Calculated properties

cubic barium fluoride (Fm-3m, #225) was studied in r2SCAN+D4, where its formation energy equals -4.2 eV/atom. As measured, it has a formation enthalpy of -1207.1 kJ/mol (298 K).
zinc aluminate spinel was studied in revTPSS, where its formation energy equals -2.7 eV/atom. Experimentally, ZnAl2O4 (Fd-3m) has a formation enthalpy of -2067 kJ/mol (cubic).
Within optB86b-vdW, hexagonal lanthanum oxysulfide is found to have a formation energy of -3.3 eV/atom. Experimentally, it has a formation enthalpy of -1724 kJ/mol, or -3.573 eV/atom (powder, average of compiled experimental values).
Within vdW-DF3-opt2, LiSAF (LiSAF) is found to have a formation energy of -3.7 eV/atom.
Ba3ZnSb2O9 (P63/mmc) was studied in BLYP, where its formation energy equals -2.0 eV/atom.
zirconium germanate (I4₁/a, #88) was studied in DFT-PBE, where its formation energy equals -2.5 eV/atom.
Within rVV10, alpha-Li2IrO3 (C2/m) is found to have a formation energy of -1.6 eV/atom.
Within MACE-MPA-0 (a learned potential that was trained on PBE), at its own relaxed structure and not DFT's, vaesite (nickel disulfide) is found to have a formation energy of -0.2 eV/atom. In the lab, it shows a formation enthalpy of -140 kJ/mol (298 K).
C14 ZrAl2 (P63/mmc) was studied in r2SCAN+rVV10, where its formation energy equals -0.6 eV/atom. When it is measured, the formation enthalpy is -168.9 kJ/mol (C14 Laves, MgZn2 type (hP12), 298 K, solution calorimetry in liquid Al).
Within r2SCAN+U, corrected for spin-orbit coupling, CoSb2O6 (P42/mnm) is found to have a formation energy of -1.6 eV/atom.
orthorhombic LuFeO3 (Pnma) was studied in BEEF-vdW, where its formation energy equals -2.4 eV/atom.
hexagonal tantalum diboride was studied in revPBE+D3, where its formation energy equals -0.8 eV/atom. In the lab, it shows a formation enthalpy of -209.3 kJ/mol (hexagonal).